Computed values

AuAg4, (110) film, about 9 Å thick ({210} on the underlying cubic axes)
functional: HSEsol
calculated Eg: 0.00 eV

TaO2 (P21/c), (010) facet, 9.6 Å thick film
functional: hybrid DFT (HSE06)
calculated Eg: 1.43 eV
experimental value: TaO2 (P42/mnm): band gap 0.3 eV (film, spectroscopic ellipsometry)

Mg2SrBa3Si4O14 (Cm)
functional: DFT (PBEsol)
calculated Eg: 4.57 eV

NiSrSi2 (R3m)
functional: DFT (PBEsol)
calculated Eg: 0.00 eV